* ordered Hf0.5Zr0.5S2 (space group #10), +2% biaxial strain in the (100) plane, other dimensions held: GW (G0W0@PBE) computed smallest direct gap 1.858 eV
* TiVC2 (space group #166): PBE formation energy -0.68 eV per atom
* niobium pentoxide (space group #10): PBEsol formation energy -2.71 eV per atom [experiment: formation enthalpy = -1899.5 kJ/mol, or -2.8125 eV/atom (α, 298 K)]
* P4S5 (space group P21/m), +1.8% shear strain between [100] and [010]: PBEsol+D3(BJ) (remark: doubtful) hole mass (harmonic mean over directions) 1.937 m_e
* 1T-niobium diselenide: GFN1-xTB (tight binding) density of states within about 0.2 eV of the Fermi level 1.207 states/eV per atom, mean Fermi velocity 2.066 10⁵ m/s, shear modulus (Hill average) 29.12 GPa, Young's modulus (Hill average) 76.94 GPa, elastic constant C11 98.89 GPa, elastic constant C12 33.35 GPa
* InGe2SbS5, nanosheet, +1.2% biaxial strain in its plane: HSE06@PBE (remark: doubtful) electron affinity 4.62 eV
* TaSbO5 (space group P2/m): PBE computed smallest direct gap 1.615 eV
* ordered RuGe0.5Si0.5 (space group #4), on the lattice of Ni2GeSi: r²SCAN (remark: doubtful: the gap is so narrow that the bands may be crossed or inverted) computed band gap 0.13 eV [experiment: unstrained RuGe0.5Si0.5 (alloy, P213): band gap = 0.2 eV (electrical transport)]
* ordered GeS0.25Se0.75 (space group #6): rev-vdW-DF2 density 5.061 g/cm³, mean distance to the nearest neighbour 2.541 Å, lattice constant a 4.373 Å, lattice constant b 3.842 Å, lattice constant c 10.93 Å, β of the conventional cell 90.33 °
* GaGe2SbSe5 (space group P3m1): rev-vdW-DF2 density 5.739 g/cm³, mean distance to the nearest neighbour 2.735 Å, lattice constant a 3.937 Å, lattice constant c 15.77 Å, mean distance from the Ga site to its 6 nearest neighbours 2.714 Å
* CoCu (space group #65): TPSS density of states within about 0.2 eV of the Fermi level 0.817 states/eV per atom, mean Fermi velocity 3.893 10⁵ m/s, spin polarisation near the Fermi level -61.51 %, largest spin moment on one atom 1.653 μB
* Al4P2AsSb (space group Pmm2), -3% biaxial strain in the (010) plane, other dimensions held: r²SCAN (remark: doubtful) mean electron effective mass 0.26 electron masses
* Ca3MgF8 (space group #65): PET-MAD-S 1.6 (machine-learned potential) volume 12.6 Å³ per atom
* Ta3Nb3In2 (space group Pmm2): PBEsol volume 18.2 Å³ per atom
* gallium(II) sulfide (space group #166): LDA (remark: without LO-TO splitting) highest zone-center phonon frequency 371 cm⁻¹ [experiment: GaS (3R rhombohedral R-3m): highest zone-centre phonon = 362 cm⁻¹ (film, Raman)]
* PtAl3 (space group #123): PBE (remark: without LO-TO splitting) highest zone-center phonon frequency 296 cm⁻¹
* GeSnO3 (space group #38), at 5 GPa: AM05 computed band gap 1.27 eV
* K2TeCl3Br3 (space group #160): r2SCAN+rVV10 (remark: doubtful) mean electron effective mass 0.44 electron masses
* ordered ZnSe0.5Te0.5 (space group #160): PBE volume 26.8 Å³ per atom
* calcium titanate (space group #74): r²SCAN formation energy -3.48 eV per atom [experiment: CaTiO3 (orthorhombic perovskite, Pnma): formation enthalpy = -1660.6 kJ/mol (298 K)]
* ordered WGe0.6Si1.4 (space group #42), +2% uniaxial strain along [100]: PBE lattice constant a 4.710 Å, lattice constant b 23.05 Å, lattice constant c 7.964 Å, density 10.25 g/cm³, mean distance to the nearest neighbour 2.612 Å, shortest distance from Ge to its first shell of neighbours 2.605 Å
* ordered Mg0.5Cd0.5Se0.25Te0.75 (space group #8), +0.8% uniaxial strain along [001]: PET-OMAD-S+D3(BJ) (machine-learned potential) volume 30.9 Å³ per atom
* cobalt (space group #225): PBE elastic constant C12 166.4 GPa, elastic constant C44 142.9 GPa, largest spin moment on one atom 1.745 μB, Poisson's ratio (Hill average) 0.289, longitudinal speed of sound in a polycrystal 6.201 km/s, transverse speed of sound in a polycrystal 3.377 km/s [experiment: C12 = 160 GPa (298 K), C44 = 92 GPa (298 K), Poisson's ratio = 0.337 (β (fcc), 298 K); Co (P63/mmc): transverse speed of sound = 3000 m/s; Co (cubic close-packed (fcc), nanocrystalline, Fm-3m): ordered moment = 1.8 μB (film, 21.6 nm, for Co, 300 K, SQUID magnetometry); Co (hcp, P63/mmc): longitudinal speed of sound = 5730 m/s, or 5.73 km/s (293 K)]
* zinc-blende aluminum arsenide (space group #216), +1.5% biaxial strain in the (001) plane, other dimensions held: GW (G0W0@LDA) computed smallest direct gap 1.979 eV [experiment: unstrained AlAs (F-43m): smallest direct gap = 3.13 eV]
* LiBaB3S6 (space group #9), +3% biaxial strain in the (001) plane: PBE energy relative to the unstrained cell 5.645 meV/atom, mean in-plane stress, positive in tension 1.317 GPa
* zinc silicon nitride (space group #156): PBE computed smallest direct gap 0.610 eV
* InGaAl2N4 (space group P-42m): PBEsol mean electron effective mass 0.21 electron masses
* zirconia (space group #137), -2.25% uniaxial strain along [110]: SCAN computed smallest direct gap 4.702 eV [experiment: ZrO2 (tetragonal, P42/nmc): smallest direct gap = 5.87 eV (film, nanostructure, 5 nm layers in Al2O3 nanolaminate, Al2O3 absorption subtracted, optical transmission and reflection)]
* ordered Hg0.5Zn0.5S0.5Se0.5 (space group #25): PBE formation energy -0.43 eV per atom
* ordered Cs0.5K0.5Br0.5I0.5 (space group #99), +2% biaxial strain in the (100) plane, other dimensions held: HSE06@PBE computed band gap 4.90 eV
* CsRbMgSe2 (space group #115): HSE06@PBE computed smallest direct gap 2.650 eV
* TaTi3Si3Ge (space group Pm): PET-OMAD-S (machine-learned potential) (remark: without LO-TO splitting) highest zone-center phonon frequency 394 cm⁻¹